Simulation summary

We ran DFT-PBEsol on tetramanganese nitride (Mn4N) in Pm-3m (remark: doubtful) and found that its cell parameter a is 3.689 Å, its mass density is 7.731 g/cc and its ⟨d_NN⟩ is 1.997 Å. Measurements on it find a = 3.857 Å (perovskite) and a density of 6.76 g/cm³ (X-ray).

When Ba2LaSbO6 in R-3 is calculated with DFT (r2SCAN), the cell parameter a is 6.140 Å, the c is 14.85 Å, the mass density is 6.486 g/cc, the ⟨d_NN⟩ is 2.192 Å and the shortest interatomic distance involving La is 2.366 Å.

We ran PBE+U on Dy5Eu3CoGa3 in P63mc and found that its cell parameter a is 10.25 Å and its c is 7.083 Å.

When gallium indium oxide (GaInO3) in R3c (+3% biaxial strain in the (0001) plane) is calculated with DFT-PBE, the cell parameter a is 5.490 Å, the c is 13.73 Å, the mass density is 6.467 g/cc, the ⟨d_NN⟩ is 2.029 Å, the shortest center-to-vertex distance in the Ga coordination polyhedron is 1.991 Å and the maximum first-shell bond length around gallium is 2.190 Å.

We ran PBE+U on MnZnCr4O8 in I-4m2 and found that its cell parameter a is 6.046 Å and its c is 8.502 Å.

We ran DFT-PBE on erbium nickel boride (Er3Ni7B2) in P6_3/mmc and found that its cell parameter a is 5.038 Å and its c is 14.24 Å. When Er3Ni7B2 (P63/mmc) is measured, a = 5.043, c = 14.29 Å (diffraction).

We ran DFT-PBEsol on CrTiN2 in P4/mmm and found that its cell parameter a is 2.940 Å, its c is 4.132 Å, its mass density is 5.944 g/cc, its ⟨d_NN⟩ is 2.066 Å, its shortest center-to-vertex distance in the Ti coordination polyhedron is 2.066 Å and its maximum first-shell bond length around titanium is 2.079 Å.

When tantalum niobium silicide (Ta2NbSi6) in C222 (-0.5% biaxial strain in the (001) plane) is calculated with DFT-PBE, the cell parameter a is 4.783 Å, the unit-cell edge length b is 8.288 Å, the c is 6.611 Å, the mass density is 7.899 g/cc, the ⟨d_NN⟩ is 2.583 Å and the shortest center-to-vertex distance in the Nb coordination polyhedron is 2.613 Å.

When Ba2TiSi2O8 in P4bm is calculated with DFT (LDA), the cell parameter a is 8.466 Å, the c is 5.107 Å, the mass density is 4.597 g/cc, the ⟨d_NN⟩ is 1.779 Å, the shortest center-to-vertex distance in the Si coordination polyhedron is 1.588 Å and the maximum first-shell bond length around silicon is 1.656 Å. Experiment gives it a = 8.518, c = 5.211 Å (fresnoite, single crystal, X-ray diffraction) and a density of 4.45 g/cm³ (fresnoite, single crystal, synthetic).

When Ge5Si6C5 in Cm is calculated with DFT (LDA), the cell parameter a is 14.96 Å, the unit-cell edge length b is 3.357 Å, the c is 11.34 Å, the mass density is 4.363 g/cc, the ⟨d_NN⟩ is 1.964 Å and the β angle of the conventional unit cell is 127.8 deg.

When potassium gadolinium cadmium antimonide (K2GdCdSb2) in Pmc2_1 is calculated with PBE+U, the cell parameter a is 4.979 Å, the unit-cell edge length b is 10.03 Å and the c is 7.746 Å.

We ran DFT-PBE on mercury cadmium telluride (Hg2CdTe3) in C2 (+1.2% biaxial strain in the (001) plane) and found that its cell parameter a is 8.031 Å, its unit-cell edge length b is 4.924 Å, its c is 10.45 Å, its mass density is 7.226 g/cc, its ⟨d_NN⟩ is 2.749 Å and its shortest center-to-vertex distance in the Hg coordination polyhedron is 2.726 Å.

We ran PBE+U on potassium nickel chromium fluoride (K2NiCrF7) in Imma and found that its cell parameter a is 7.598 Å, its unit-cell edge length b is 10.76 Å and its c is 8.021 Å.

We ran DFT (r2SCAN) on SrCaHfZrO6 in F-43m (at 3 GPa) and found that its cell parameter a is 8.175 Å, its mass density is 5.998 g/cc, its ⟨d_NN⟩ is 2.207 Å, its shortest center-to-vertex distance in the Hf coordination polyhedron is 2.033 Å, its maximum first-shell bond length around hafnium is 2.033 Å and its (V − V_0)/V_0 is -1.647 %.

We ran DFT-PBE on intermetallic HgSnBi2 in R3m and found that its cell parameter a is 4.888 Å, its c is 23.26 Å, its mass density is 7.631 g/cc and its ⟨d_NN⟩ is 2.939 Å.

When InGaSb2 in P3m1 is calculated with DFT-PBE, the cell parameter a is 4.531 Å, the c is 7.483 Å, the mass density is 5.344 g/cc and the ⟨d_NN⟩ is 2.745 Å.

We ran DFT-PBEsol on B2 PdIn (at 5 GPa) and found that its cell parameter a is 3.213 Å, its mass density is 11.07 g/cc, its ⟨d_NN⟩ is 2.783 Å, its shortest center-to-vertex distance in the In coordination polyhedron is 2.783 Å, its maximum first-shell bond length around indium is 2.783 Å and its (V − V_0)/V_0 is -3.265 %. Experiment gives PdIn (Pm-3m) at ambient pressure a = 3.243 Å.

When Ti4Nb4Si5Ge3 in Pm (+0.75% uniaxial strain along [100]) is calculated with DFT-PBEsol, the cell parameter a is 8.870 Å, the unit-cell edge length b is 3.539 Å, the c is 8.823 Å, the mass density is 6.224 g/cc, the ⟨d_NN⟩ is 2.574 Å and the shortest center-to-vertex distance in the Ge coordination polyhedron is 2.539 Å.

When cadmium tin telluride (CdSnTe3) in R3m (+4.5% uniaxial strain along [1-100]) is calculated with DFT-PBE, the cell parameter a is 4.526 Å, the c is 27.35 Å, the mass density is 6.501 g/cc, the ⟨d_NN⟩ is 2.997 Å, the shortest center-to-vertex distance in the Cd coordination polyhedron is 2.924 Å and the maximum first-shell bond length around cadmium is 3.339 Å.

We ran PBE+U on Eu2Co2In in P4/mbm and found that its cell parameter a is 7.166 Å and its c is 4.522 Å.

When Si2CGe in Cm (+2.4% biaxial strain in the (010) plane) is calculated with DFT-PBEsol (remark: doubtful), the cell parameter a is 18.98 Å, the unit-cell edge length b is 3.299 Å, the shortest center-to-vertex distance in the C coordination polyhedron is 1.902 Å and the lattice strain perpendicular to the (010) planes is -3.041 %.

We ran DFT-PBEsol on AlBN2 in Cm (+1.6% biaxial strain in the (100) plane) and found that its cell parameter a is 5.625 Å, its unit-cell edge length b is 2.757 Å, its c is 4.908 Å, its mass density is 2.984 g/cc, its ⟨d_NN⟩ is 1.598 Å and its shortest center-to-vertex distance in the B coordination polyhedron is 1.503 Å.

We ran DFT-PBE on Al4C2Ge in R3m and found that its cell parameter a is 3.227 Å, its c is 34.21 Å, its mass density is 3.303 g/cc, its ⟨d_NN⟩ is 2.137 Å, its shortest center-to-vertex distance in the Al coordination polyhedron is 1.890 Å and its maximum first-shell bond length around aluminum is 2.393 Å.

When TaSiC2 in P63mc is calculated with DFT (r2SCAN), the cell parameter a is 3.230 Å, the c is 21.74 Å, the mass density is 7.884 g/cc and the ⟨d_NN⟩ is 1.962 Å.